Calculated properties

| Formula | Space group | Case | Functional | Remark | Volume [Å³ per atom] | expt. |
|---|---|---|---|---|---|---|
| FeTlAl | I4mm | - | r2SCAN | doubtful | 17.9 | - |
| Sr3ZnSb2O9 | P-3m1 | - | r2SCAN | - | 12.9 | - |
| cubic Co3Ga intermetallic | Fm-3m | - | r2SCAN | - | 11.4 | - |
| orthorhombic ordered NaSi0.75Ge0.25 | Pmm2 | +1% equibiaxial strain in (010) | PBEsol | - | 24.0 | - |
| tetragonal Zn4MnSe4Te | I-4 | - | PET-OMat-S (machine-learned potential) | - | 25.1 | - |
| trigonal NbGeC2 | P3m1 | - | r2SCAN | - | 13.2 | - |
| cubic scandium gallium oxide (Sc3GaO) | Pm-3m | - | PBEsol | - | 15.9 | - |
| C2H6N10O2 | P-1 | at 2 GPa | HSE06+D3(BJ) | - | 8.2 | C2H6N10O2 (P-1) at ambient pressure: volume 8.77 Å³/atom (298 K, diffraction) |
| Au3TaSe4 | P-42m | - | PET-OMat-S (machine-learned potential) | - | 25.8 | - |
| monoclinic Cu2MgGeS2Se2 | C2 | - | PBEsol | - | 20.5 | - |
| cubic Sr2CdSeO6 | Fm-3m | - | HSE06 | - | 12.8 | - |
| monoclinic Mg2ZnAl2 intermetallic | P2/m | - | LDA | - | 17.5 | - |